Simulation summary

β-chromium oxyhydroxide (No. 31) / r2SCAN+rVV10 / volume 7.7 Å³/atom; vs observed: volume 7.82 Å³/atom (diffraction)